GdNi2 (Fd-3m): calculated and measured properties

Net moment
- calculated, WC: 0 μB/atom
- calculated, PBEsol+U: 0 μB/atom
- calculated, r2SCAN: 2.353 μB/atom
- calculated, PBE: 0 μB/atom
- calculated, PBEsol: 0 μB/atom
- calculated, MS-B86bl: 0 μB/atom
- calculated, LDA: 0 μB/atom
- measured: 2.206 μB (saturation moment per atom, polycrystal, 5 K, magnetisation isotherm)
- measured: 2.37 μB (saturation moment per atom, cubic, low temperature, magnetization)
- measured: 2.307 μB (saturation moment per atom, magnetization)

Debye temperature
- calculated, r2SCAN: 297 K
- measured: 245 K (MgCu2 type, calorimetric, Debye fit above the Curie point, corrected for 5 at.% oxide, heat capacity fit)

Lattice constant a
- calculated, PBEsol: 7.077 Å
- measured: 7.206 Å (MgCu2 type, X-ray diffraction)